When Al3GaN4 [Pm-3m] (under biaxial strain of +2.25% in the (001) plane) is calculated with MACE-MPA-0+D3(BJ) (machine-learned potential), the elastic strain energy is 10.32 meV atom⁻¹ and the mean in-plane normal stress in the tension-positive convention is 8.100 GPa. We ran PET-OMat-S (machine-learned potential) on CuSbTe2 [R3m] and found that its lowest Γ-point phonon frequency excluding acoustic modes (imaginary reported as negative) is 20.53 cm⁻¹. When BGaP2 [P3m1] is calculated with GW (G0W0@PBE), the calculated smallest valence-to-conduction band gap at the same k-point is 1.705 eV. When Ru [Im-3m] is calculated with PBE, the average volume per atom is 14.2 Å³ per atom. Measurements on Ru (P63/mmc) find a volume of 13.55 Å³/atom (diffraction). We ran PBE on Si4TaTi2Zr [Pmmm] (2 GPa) and found that its N(E) within ~0.2 eV of EF is 0.519 states/eV per atom. When B2 FeTi (2 GPa) is calculated with MACE-MPA-0 (machine-learned potential), the average volume per atom is 12.8 Å³ per atom. Experimentally, FeTi (Pm-3m) at ambient pressure has a volume of 13.18 Å³/atom (diffraction). We ran PBE on MoNTi [F222] and found that its average volume per atom is 12.1 Å³ per atom. We ran vdW-DF-cx on Al8Te2Se3S3 [Cm] (-2.25% biaxial strain in the (100) plane) and found that its calculated smallest valence-to-conduction band gap at the same k-point is 0.893 eV. When GaGeS4Sc [R3m] is calculated with r²SCAN (remark: doubtful: it includes the strain energy of another functional's geometry), the E_form is -1.03 eV per atom. We ran BLYP on NiCoSi2 [P4/mmm] (remark: doubtful: it includes the strain energy of another functional's geometry) and found that its E_form is 0.06 eV per atom. When a freestanding sheet of Sb2Te3 is calculated with PET-OMat-S (machine-learned potential) (remark: without LO-TO splitting), the highest phonon wavenumber at q = 0 (without LO–TO splitting) is 170 cm⁻¹. We ran PET-OMAD-S (machine-learned potential) on C3Sn [P-4m2] and found that its average volume per atom is 10.2 Å³ per atom.